L12 VRh3, +0.8% biaxial strain parallel to (001) by r2SCAN => mean Fermi velocity 5.033 10⁵ m/s, energy relative to the unstrained cell 2.359 meV/atom, mean in-plane stress, positive in tension 3.562 GPa
Ca3LaTe4 [Cmmm, no. 65], same cell size and shape as Ca3LaSe4 by LAK => density of states within about 0.2 eV of the Fermi level 0.223 states/eV per atom
GaSc3N3As [P3m1, no. 156] by PET-MAD-S 1.6 (machine-learned potential) => volume 16.1 Å³ per atom
CrRh [Amm2, no. 38] by PBEsol => lattice constant a 2.642 Å, lattice constant b 12.72 Å, lattice constant c 4.454 Å, density 10.31 g/cm³, mean distance to the nearest neighbour 2.432 Å
Ga4SnSb2Te [Fmm2, no. 42] by r2SCAN => energy of formation -0.19 eV per atom
Al5Sc3 [Cmmm, no. 65], same cell size and shape as Mg5Sc3 by PBEsol => density of states within about 0.2 eV of the Fermi level 0.673 states/eV per atom
Cd3NbAu4 [P4/mmm, no. 123] by PBEsol (remark: without LO-TO splitting) => top optical phonon 195 cm⁻¹
Ta4IrCu3 [Pmmm], +2.25% uniaxial strain along [010], other dimensions held by PBEsol => density of states within about 0.2 eV of the Fermi level 0.751 states/eV per atom, energy relative to the unstrained cell 6.010 meV/atom, uniaxial stress, positive in tension 5.684 GPa
AgPtCuAl5 [P4mm, no. 99], [001] axis strained uniaxially by +1.5% by rSCAN => density of states within about 0.2 eV of the Fermi level 0.277 states/eV per atom
BaNb7O9 [P4/mmm] by PBEsol => energy of formation -2.39 eV per atom
Hf3NbC2Si2 [P3m1, no. 156] by r2SCAN (remark: doubtful: two programs disagree under PBEsol) => extinction coefficient at 589 nm 2.588
Y4RuNi3 [P4/mmm, no. 123] by PBEsol => volume 18.6 Å³ per atom
C6H14N2 [P21/c], +0.75% biaxial strain in the (001) plane by r²SCAN+D3(BJ)-ATM => mean electron mass 1.27 electron masses
TiTa2Fe3 [P4/mmm, no. 123] by PBEsol => density of states within about 0.2 eV of the Fermi level 0.773 states/eV per atom, spin polarisation near the Fermi level 66.98 %, largest spin moment on one atom 1.010 μB, magnetocrystalline anisotropy (positive for an easy axis) -0.002 meV/atom, magnetocrystalline anisotropy per volume (positive for an easy axis) -0.024 MJ/m³, orbital moment of the most magnetic element 0.023 μB
Ca2Ti2O5 [Pmmm] by r2SCAN => energy of formation -3.19 eV per atom
KLi2LaCl6 [R3, no. 146] by HSE06 => energy of formation -2.20 eV per atom
Li9BiSb2 [Immm, no. 71], (001)-plane biaxial strain: +1.5%, cell clamped out of plane by HSE06 => mean distance to the nearest neighbour 2.844 Å, shortest distance from Li to its first shell of neighbours 2.833 Å, longest distance from Li to its first shell of neighbours 3.418 Å
O3-LiCrO2, [0001] axis strained uniaxially by -1.6% by rigid-ion Morse (force field) (remark: not the ground state) => volume 8.7 Å³ per atom [expt.: unstrained LiCrO2 (R-3m): volume 8.76 Å³/atom (diffraction)]
Ba6SbP5 [P31m, no. 157] by PBEsol => volume 34.0 Å³ per atom
Pt2Cu3 [I4/mmm, no. 139] by PBEsol => density 15.01 g/cm³, mean distance to the nearest neighbour 2.551 Å, lattice constant a 2.757 Å, lattice constant c 16.91 Å, mean distance from the Cu site to its 12 nearest neighbours 2.627 Å
BaSn [R-3m, no. 166] by HSE06 (remark: doubtful: it includes the strain energy of another functional's geometry) => energy of formation -0.34 eV per atom
ZrTiIr6 [Fm-3m, no. 225], [001] axis strained uniaxially by +1.6% by TM => density of states within about 0.2 eV of the Fermi level 0.715 states/eV per atom, energy relative to the unstrained cell 3.432 meV/atom, uniaxial stress, positive in tension 4.861 GPa
Pd2NiSi4 [C2/m] by PBEsol (remark: doubtful: it relaxed to a cell whose proportions differ from the given one's by over 8%) => volume 14.6 Å³ per atom
Zr3TaPt4Pd8 [I4/mmm] by PET-OMat-S (machine-learned potential) => elastic constant C44 93.70 GPa, Poisson's ratio (Hill average) 0.313, longitudinal speed of sound in a polycrystal 4.718 km/s, transverse speed of sound in a polycrystal 2.461 km/s, elastic Debye temperature 323.9 K
PdCo3SiGe3 [Cm, no. 8] by MACE-MPA-0 (machine-learned potential) (remark: without LO-TO splitting) => top optical phonon 397 cm⁻¹
TiCu2 [Cmcm, no. 63], [001] axis strained uniaxially by +1.5% by r²SCAN+rVV10 => density of states within about 0.2 eV of the Fermi level 0.531 states/eV per atom
C11H20N2O3 [P1, no. 1] by optB88-vdW (remark: doubtful) => hole mass (harmonic mean over directions) 4.306 m_e
GaAl3P3Bi [R3m, no. 160] by MACE-MPA-0 (machine-learned potential) => bulk modulus 75 GPa
Al7Sb5As2 [R3m, no. 160], -2% biaxial strain parallel to (0001) by r2SCAN => strain normal to the (0001) plane 1.046 %
HfCuSn [P6_3/mmc, no. 194] by PET-OMat-S (machine-learned potential) => elastic Debye temperature 276.9 K
C22H32Se4 [P-1, no. 2] by rVV10 (remark: without LO-TO splitting) => top optical phonon 3030 cm⁻¹
PdPt5Ge3 [Amm2, no. 38] by LDA => volume 14.8 Å³ per atom